Simulation summary

GGA-PBEsol gives cubic CoSe2 in Pa-3 (remark: doubtful) a heat of formation of -0.36 eV/atom. Experiment gives it a formation enthalpy of -105.5 kJ/mol (298.15 K, selected mean of calorimetric and electrochemical cell values).
PET-OMAD-S+D3(BJ) (machine-learned potential) predicts that ZrI4 in P2/c (uniaxial strain ∥ [100]: +2.4%) has a volume per atom of 35.8 Å³/atom.
MACE-MPA-0 (machine-learned potential) predicts that rhombohedral Al4C3 (uniaxial strain ∥ [0001]: +1%) has a volume per atom of 11.7 Å³/atom. When unstrained Al4C3 (R-3m) is measured, the volume is 11.42 Å³/atom (diffraction).
GW (G₀W₀@PBE) gives cubic PbCsBr3 (at 1 GPa) a theoretical direct gap E_g,dir of 2.505 eV.